Simulation summary

Crystal & Symmetry & Case & experiment & Method & Volume [A^3/atom] \\
\hline
Co$_{3}$YB$_{2}$ & P6/mmm & ε$_{biax}$ = +3% in the (0001) plane & unstrained Co3YB2 (P6/mmm): volume = 11.18 Å³/atom (diffraction) & PET-OMat-S (machine-learned potential) & 11 \\
ZrCl$_{4}$ & P2/c & ε$_{biax}$ = +1.5% in the (010) plane & unstrained ZrCl4 (P2/c): volume = 27.82 Å³/atom (diffraction) & LDA & 25 \\